[r²SCAN+SOC] tetragonal PtPd9Ag2 in P4/mmm: DOS within ~0.4 eV of E_F = 1.210 states/eV per atom
[SevenNet-l3i5 (machine-learned potential)] monoclinic Mn6N in C2/m, neutral N vacancy (VN), Mn-rich case, periodic cell with 28 atoms: defect formation energy = 0.26 eV
[rVV10] NaH3O2 in Pbca: unit-cell parameter a = 6.146 angstrom, length of lattice vector b = 6.178 angstrom, c lattice constant = 11.44 angstrom [expt.: a = 6.213 Å (298.15 K, diffraction, on the paper's own axes)]
[HSE] hexagonal TiCu2Al in P6_3/mmc, Pt at the Cu position (PtCu), 1 of 16 replaced: DOS within ~0.4 eV of E_F = 0.327 states/eV per atom